First-principles data

DFT (PBE) gives a sheet of InGa5Te5Se (remark: doubtful) an ionization energy of 5.27 eV.
DFT-LDA predicts that a two-dimensional crystal of WSTe in P63mc (number of layers: 2) (remark: doubtful) has an ionization energy of 3.47 eV.
In experiments on GaSe (P-6m2), the ionisation energy is 5.4 eV (ultraviolet photoemission in ultrahigh vacuum). HSE06@PBE predicts that a two-dimensional crystal of 3R-GaSe (number of layers: 3) has an ionization energy of 5.73 eV.
Experimentally, MoS2 (2H monolayer, P63/mmc) has an ionisation energy of 6.02 eV (monolayer, UPS). PBE+D3(BJ) predicts that a two-dimensional crystal of 3R-MoS2 (number of layers: 4) (remark: doubtful) has an ionization energy of 5.06 eV.